Calculated properties

formula	symmetry	system	functional	calculated minimum direct band gap [eV]	measured
rock salt CaS	#225	at p = 4 GPa	DFT-LDA	2.719	CaS (NaCl type, Fm-3m) at ambient pressure: smallest direct gap = 5.34 eV (single crystal, 2 K, direct gap at X point)
GaN	-	at p = 12 GPa	WC	2.246	GaN (wurtzite, P63mc) at ambient pressure: band gap = 3.4 eV (optical)
ScAlN2	P-4m2	on the lattice of GaAlN2	DFT-LDA	2.765	-
wurtzite CdS	#186	-	GW (G0W0 from PBEsol)	1.984	band gap = 2.42 eV (hexagonal)
InP	-	-1.5% uniaxial strain parallel to [001]	GW (G0W0 from LDA)	1.208	unstrained InP (zincblende, F-43m): band gap = 1.34 eV (300 K, direct)
rock salt KI	-	-	GW (G0W0 from PBE)	6.222	band gap = 6.0 eV (rocksalt)
delafossite CuRhO2	-	-	GGA-PBE	0.948	-
MgZnO2	R-3m	+4.5% biaxial strain in the (0001) plane, other dimensions held	DFT-LDA	2.620	MgZnO2 (alloy, P63mc): band gap = 4.5 eV (film)
ordered Sc0.5Ga0.5N	#166	-	vdW-DF-cx	1.244	-
InAl2NAs2	#119	(001) biaxial strain, ε = -1%	HSE06 hybrid DFT	0.178	-
cristobalite-type BAsO4	I-4	-	HSE06+D3(BJ)	6.784	-
CaAlSiH	#156	keeping the SrAlSiH lattice	GGA-PBEsol	1.126	-